Calculated properties

When VNi2P2 (P-3m1) is calculated with r2SCAN, the Θ_CW is -77 K.

We ran r2SCAN on FrIrTeO6 (Imma) (remark: With all its spins parallel, the crystal lies 35 meV per spin above this order in r2SCAN, which is far more than in the model. So its spins don't follow the model, and none of these values can be relied on) and found that its Θ_CW is 16 K.

When FeCo4Al5 (P4/mmm) is calculated with r2SCAN (remark: The state that began with all its spins parallel has moments of quite other sizes and reversed spins on Co1, and lies 19 meV per spin above this order in r2SCAN, which is far more than spins in those directions do in the model. So its spins don't follow the model, and none of these values can be relied on), the Θ_CW is 4630 K.

When NbV2Ga4 (I4/mmm) is calculated with r2SCAN (remark: The state that began with all its spins parallel has lost its moments, and lies 128 meV per spin above this order in r2SCAN, which is far less than parallel spins do in the model. So its spins don't follow the model, and none of these values can be relied on), the Θ_CW is -646 K.

We ran r2SCAN on Mn3Fe3Te2O16 (P1) and found that its Θ_CW is -258 K.

When CrV4S8 (P63/mmc) is calculated with r2SCAN, the Θ_CW is -114 K.

We ran r2SCAN on Zr6CrIn2 (P-62m) and found that its Θ_CW is -526 K.

We ran r2SCAN on Rh3Pt5 (Cmmm) and found that its Θ_CW is 265 K.

We ran r2SCAN on chromium germanium carbide (R-3m) (remark: With all its spins parallel, the crystal lies 30 meV per spin above this order in r2SCAN, which is far more than in the model. So its spins don't follow the model, and none of these values can be relied on) and found that its Θ_CW is 1330 K.

We ran r2SCAN on Mn2O3F (Amm2) and found that its Θ_CW is -198 K.

We ran r2SCAN on ZnMnIrO6 (P-31c) and found that its Θ_CW is -309 K.

We ran r2SCAN on MgV2Ir3 (P4/mmm) and found that its Θ_CW is 242 K.

We ran r2SCAN on MoMn4Ga (F-43m) and found that its Θ_CW is -616 K.

When delafossite PdCrO2 is calculated with r2SCAN, the Θ_CW is -184 K. In experiments on PdCrO2 (R-3m), the Curie-Weiss temperature is -500 K (roughly, fitted from 250 to 350 K, by magnetic susceptibility, on a powder).

We ran r2SCAN on Ba3Cu2O6 (I4/mmm) and found that its Θ_CW is -190 K.

When MoOF (C2/m) is calculated with r2SCAN, the Θ_CW is -226 K.

We ran r2SCAN on Ba3CoRu2O9 (Cmcm) and found that its Θ_CW is 64 K.

When trimanganese silicide (I4/mmm) is calculated with r2SCAN, the Θ_CW is -221 K.

We ran r2SCAN on Y2CoAl3 (P63/mmc) and found that its Θ_CW is -112 K.

We ran r2SCAN on Ti2V2Ru (I4/mmm) (remark: The state that began with all its spins parallel has lost its moments, and lies 59 meV per spin above this order in r2SCAN, which is far less than parallel spins do in the model. So its spins don't follow the model, and none of these values can be relied on) and found that its Θ_CW is -782 K.

When KCu3Cl6 (C2/m) is calculated with r2SCAN, the Θ_CW is -62 K.

When Eu7H12Cl2 (P-6) is calculated with r2SCAN+U, the Θ_CW is 4.3 K.

We ran r2SCAN on CaMnSn (P4/nmm) and found that its Θ_CW is -1390 K.

We ran r2SCAN on MnFe (Pmma) and found that its Θ_CW is 512 K.